Compound  Space group  Case  Functional  Remark  Result  experiment
SSb<sub>3</sub>Zr<sub>5</sub>  P6<sub>3</sub>/mcm  (10-12)-oriented surface  DFT-r2SCAN  -  WF 3.56 eV  -
GeNiPr  I4<sub>1</sub>md  -  DFT-r2SCAN  -  K<sub>0</sub> 99 GPa  -
GaLaZn  P6<sub>3</sub>/mmc  -  DFT-r2SCAN  -  volume 23.5 Å³/atom  -
LaVGe3  P63/mmc  -  DFT-PBEsol  -  shear modulus G 77 GPa; Young modulus 188 GPa  -
GeO<sub>4</sub>Sr<sub>2</sub>  P2<sub>1</sub>/c  -  DFT-r2SCAN  -  ΔH<sub>f</sub> -2.75 eV/atom  -
GaInTe<sub>3</sub>  Cc  -  the study of doping limits (r2SCAN, against HSE06's band edges)  -  depth of the n-type pinning level below the bottom of the conduction band 0.13 eV; p-type doping limit relative to the valence band maximum -0.07 eV  -
Cu3VO6  Cmc21  -  r2SCAN+U  -  volume 12.5 Å³/atom  -
Al<sub>3</sub>Co<sub>4</sub>Ge  Pmmm  (001)-oriented surface  DFT-r2SCAN  -  r2SCAN energy change on adsorption of N<sub>2</sub> without dissociation -0.80 eV  -
CdIn<sub>2</sub>Se<sub>4</sub>  I-42m  -  r2SCAN+rVV10  -  K<sub>0</sub> 35 GPa  -
Rh<sub>3</sub>SbZn<sub>2</sub>  P-3m1  -  DFT-r2SCAN  -  ΔH<sub>f</sub> -0.48 eV/atom  -
OSi<sub>2</sub>Sr<sub>6</sub>  P2<sub>1</sub>/c  O<sub>i</sub>  the study of a defect (r2SCAN, against HSE06's band edges)  -  formation energy of the defect with the Fermi level at mid-gap, under growth conditions that favour it -0.38 eV; ΔE<sub>f</sub> of the interstitial (E<sub>F</sub> at mid-gap, μ of the pure element) -6.43 eV  -
CaHgO<sub>2</sub>  R-3m  -  DFT-HSE06  -  theoretical band gap 3.84 eV  -
Cd3ZnTe4  I-42m  neutral Cd vacancy  r2SCAN+rVV10  -  M<sub>tot</sub>(with vacancy) − M<sub>tot</sub>(pristine) 0.00 Bohr magnetons  -
Ba<sub>3</sub>IrMn<sub>2</sub>O<sub>9</sub>  R-3m  -  DFT-r2SCAN  -  ΔH<sub>f</sub> -2.33 eV/atom  -
ScZr3N4  Pm-3m  interstitial He  DFT-r2SCAN  -  binding energy of an extra helium atom to the host lattice -3.96 eV; relaxation volume of one He interstitial 5.3 Å^3; difference in total cell magnetic moment (with minus without one interstitial He atom) 0.00 Bohr magnetons  -
BeTe<sub>4</sub>Zn<sub>3</sub>  I-42m  -  r2SCAN+rVV10  -  shear modulus G 29 GPa; Young modulus 73 GPa  -
BaCa<sub>2</sub>O<sub>3</sub>  P-3m1  -  r2SCAN, with faces that a learned potential relaxed and DFT didn't  -  energy of formation of a 5 nm nanocrystal based on surface slabs optimised with an ML potential instead of DFT -2.897 eV/atom  -
As<sub>4</sub>Ga<sub>4</sub>HgSe  R3m  -  HSE06+D3  -  theoretical smallest valence-to-conduction band separation at the same k-point 1.14 eV; theoretical band gap with SOC 1.02 eV; crystallographic density D<sub>x</sub> 6.18 g/cm^3; decomposition energy ΔE<sub>d</sub> (compound minus competing phases) 16 meV atom⁻¹  -
Ba<sub>3</sub>FeNb<sub>2</sub>O<sub>9</sub>  P-3m1  -  DFT-r2SCAN  -  largest atomic magnetic moment 3.57 Bohr magnetons; E(lowest non-FM order) − E(FM) 4 meV per magnetic atom  -
La<sub>4</sub>S<sub>3</sub>Te  R-3m  -  DFT-r2SCAN  -  K<sub>0</sub> 75 GPa  -
AsCu<sub>3</sub>S<sub>4</sub>  Pmn2<sub>1</sub>  -  DFT-HSE06  -  ΔH<sub>f</sub> -0.30 eV/atom  formation enthalpy -172.2 kJ/mol (powder, 298 K, EMF)
Co<sub>4</sub>Fe<sub>3</sub>Si  I4/mmm  -  DFT-r2SCAN  -  volume 11.2 Å³/atom  -
Ho<sub>2</sub>O<sub>7</sub>Ti<sub>2</sub> pyrochlore  -  -  DFT-r2SCAN  without LO-TO splitting  highest Γ-point phonon frequency 792 cm^-1  -
8H-CSi  -  -  DFT-HSE06  -  theoretical band gap 2.66 eV  band gap 2.86 eV (8H, indirect, exciton gap)
BiTe<sub>2</sub>Y<sub>3</sub>  Immm  temperature: 1200  PET-MAD  -  CTE anisotropy Δα (max − min over a, b and c) between 300 K and 1200 K, from MD using a universal MLIP 1.8 ppm/K  -
Ta7B4C4  Immm  -  DFT-r2SCAN  -  crystallographic density D<sub>x</sub> 13.96 g/cm^3; decomposition energy ΔE<sub>d</sub> (compound minus competing phases) -15 meV atom⁻¹; cohesive energy per atom 8.12 eV/atom; N(E<sub>F</sub>) 0.17 per eV per atom  -
O<sub>4</sub>SbV  Pbcn  -  r2SCAN+rVV10  -  volume 13.1 Å³/atom  -
PdAu2Ga3  Pmc21  -  DFT-r2SCAN  -  ΔH<sub>f</sub> -0.33 eV/atom  -
Li3Cu8  P-1  (201) surface  DFT-r2SCAN  -  surface energy σ 1.23 J m-2  -
Ca<sub>7</sub>O<sub>48</sub>PbTe<sub>8</sub>Ti<sub>8</sub>  P312  -  r2SCANh  -  net magnetic moment μ 0.00 μB per atom  -
wurtzite ZnS  P63mc  interstitial H  the study of a defect (r2SCAN, against HSE06's band edges)  -  formation energy of the defect with the Fermi level at mid-gap, under growth conditions that favour it 2.10 eV  -
YBiO3  R3c  -  DFT-r2SCAN  -  shear modulus G 27 GPa; Young modulus 68 GPa  -